Calculated properties

Crystal & Space group & System & experimental value & Method & Remark & Result \\
\hline
(NO2)SbF6 & Cmmm & - & - & rev-vdW-DF2 & - & density 3.33 g/cm³; energy above competing phases -80 meV/atom \\
K$_{3}$O$_{4}$Ta & Fmm2 & - & - & r²SCAN & - & lattice thermal conductivity in its best direction at 300 K by the Boltzmann equation in r2SCAN 1.58 W/(m K) \\
BrHSr & P4/nmm & - & - & r2SCAN+rVV10 & - & formation energy -1.6 eV/atom \\
In$_{2}$O$_{7}$V$_{2}$ & C2/m & - & - & r2SCAN+U & - & free path beyond which half of the heat is carried at 300 K by the Boltzmann equation in r2SCAN+U 27.0 nm; share of the heat-carrying phonons' scattering that is by four-phonon collisions at 300 K by the Boltzmann equation in r2SCAN+U 7.3 % \\
half-Heusler MnPtSb & - & (111) surface & - & r²SCAN & - & surface energy 1.1 J/m2 \\
Ge3AsTe6 & P21/m & - & - & HSE06 & - & calculated band gap 0.0 eV \\
M'-O$_{4}$TaTb & - & temperature: 300 & - & r²SCAN & - & lattice thermal conductivity in its best direction at 300 K by the Boltzmann equation in r2SCAN 9.04 W/(m K); mean lattice thermal conductivity with one isotope of each element at 300 K by the Boltzmann equation in r2SCAN 7.30 W/(m K); share of the heat-carrying phonons' scattering that is by four-phonon collisions at 300 K by the Boltzmann equation in r2SCAN 4.0 %; free path beyond which half of the heat is carried at 300 K by the Boltzmann equation in r2SCAN 32.1 nm; lattice thermal conductivity along a at 300 K by the Boltzmann equation in r2SCAN 8.13 W/(m K); lattice thermal conductivity along b at 300 K by the Boltzmann equation in r2SCAN 5.36 W/(m K) \\
S$_{3}$Sb$_{3}$Se & P$\bar{1}$ & - & - & r2SCAN+rVV10 & - & spin polarisation of the current, negative for the minority spin 0.00 %; root-mean-square Fermi velocity 6.51 10⁵ m/s; lowest plasma frequency of any direction 0.77 eV; resistivity times mean free path 54.0 10⁻¹⁶ Ω m²; resistivity times mean free path, along the best axis 21.5 10⁻¹⁶ Ω m²; resistivity times mean free path, along the worst axis 327.4 10⁻¹⁶ Ω m² \\
CrCsLiO$_{4}$ & F$\bar{4}$3m & (110) surface, non-spin-polarized & - & r²SCAN & - & ionization potential 6.7 eV \\
cubic Laves phase Al$_{2}$Gd & - & - & - & r²SCAN & - & shear modulus 69 GPa; Young's modulus 161 GPa \\
Ge$_{6}$Nb$_{5}$Ti$_{5}$ & Amm2 & - & - & r²SCAN & - & bulk modulus 152 GPa \\
PtSO4 & C2/c & - & - & r²SCAN & - & magnetic moment 0.0 μB/atom \\
AlO$_{3}$Sc perovskite & - & - & - & r²SCAN & - & lattice thermal conductivity along a at 300 K by the Boltzmann equation in r2SCAN 11.69 W/(m K); lattice thermal conductivity along b at 300 K by the Boltzmann equation in r2SCAN 10.87 W/(m K); lattice thermal conductivity along c at 300 K by the Boltzmann equation in r2SCAN 12.66 W/(m K); free path beyond which half of the heat is carried at 300 K by the Boltzmann equation in r2SCAN 40.4 nm; mean lattice thermal conductivity with one isotope of each element at 300 K by the Boltzmann equation in r2SCAN 11.77 W/(m K); share of the heat-carrying phonons' scattering that is by four-phonon collisions at 300 K by the Boltzmann equation in r2SCAN 6.5 % \\
CaNiSn$_{3}$ & Cmmm & - & - & r²SCAN & - & formation energy -0.4 eV/atom \\
1T-SiTe$_{2}$ & - & - & - & r2SCAN, intrinsic part, bands filled at 300 K & - & spin Hall conductivity in r2SCAN with the spin along its own flow 69 ħ/e S/cm; spin Hall conductivity in r2SCAN 119 ħ/e S/cm \\
SnW$_{3}$ & Pm$\bar{3}$n & - & - & r²SCAN & - & formation energy 0.4 eV/atom \\
Ho$_{4}$O$_{12}$Zr$_{3}$ & P$\bar{1}$ & - & - & r²SCAN & 4f moments left out & magnetic moment 0.0 μB/atom \\
Bi$_{2}$O$_{2}$Se & I4/mmm & - & formation enthalpy -437.7 kJ/mol (298 K, temperature dependence of measured decomposition pressure) & r²SCAN & - & formation energy -1.0 eV/atom \\
C$_{5}$Ta$_{2}$Zr$_{3}$ & R$\bar{3}$m & - & - & r²SCAN & - & spread of the superconducting gap over the Fermi surface in r2SCAN 27 %; coherence length without defects in r2SCAN 172 nm; London penetration depth without defects in r2SCAN 48 nm; product of λ and the phonons' mean square energy in r2SCAN 1197 meV²; logarithmic mean energy of the phonons that couple in r2SCAN 30.4 meV \\
BaO$_{17}$V$_{10}$ & C2/c & - & - & r2SCAN+U & - & bulk modulus 176 GPa \\
monoclinic Lu2O3 & C2/m & - & - & harmonic phonons in HSE06 (as a correction to r2SCAN's) & - & root-mean-square displacement of O along one axis at 298 K by HSE06 0.079 Å; mean frequency of O's phonons by HSE06 417 cm⁻¹ \\
MoO$_{6}$V$_{3}$ & R3 & element: V & - & PBEsol+U+V & - & mean U by linear response 6.10 eV; mean V to the ligands by linear response 1.10 eV; d share of the valence-band top by PBEsol+U+V 58 % \\
MgZn3Se4 & P-43m & - & - & HSE06 & - & calculated band gap 2.6 eV \\
ZnInGaSe4 & I-4 & (103) surface & - & r2SCAN+rVV10 & - & surface energy 0.7 J/m2 \\
AsGaSZn & R3m & - & - & r²SCAN & - & bulk modulus 74 GPa \\
Ag2HgGeSeS3 & Cm & - & - & r²SCAN & - & calculated band gap 0.4 eV \\
X2-Y2SiO5 & C2/c & - & highest zone-centre phonon 970.5 cm⁻¹ (infrared generalized ellipsometry) & HSE06 & without LO-TO splitting & highest zone-center phonon 998 cm-1 \\
As$_{2}$CaMgZn & P3m1 & - & - & r2SCAN+rVV10 & - & magnetic moment 0.0 μB/atom \\
AsC$_{4}$Ti$_{6}$ & Cmcm & - & - & r²SCAN & - & shear modulus 145 GPa; Young's modulus 352 GPa \\
NaCr2Te4 & P2/m & - & - & r2SCAN, with independent particles & - & film's extinction coefficient k at 248 nm 1.60; film's refractive index n at 248 nm 1.97 \\
NaAsF6 & R-3 & - & - & BSE on r2SCAN & - & linear dichroism of the F K edge 0.17 Mb; depth of the F K edge's first peak under the conduction band by the Bethe-Salpeter equation 4.8 eV \\
LaP$_{2}$Rh$_{2}$ & P4/nmm & - & - & r2SCAN, quasi-harmonic to first order & - & mean linear thermal expansion at 300 K by r2SCAN 10.7 10⁻⁶/K; mean linear thermal expansion from 300 to 1000 K by r2SCAN 11.5 10⁻⁶/K; mean Grüneisen parameter at 300 K by r2SCAN 2.20; thermal pressure coefficient at 300 K by r2SCAN 5.00 MPa/K \\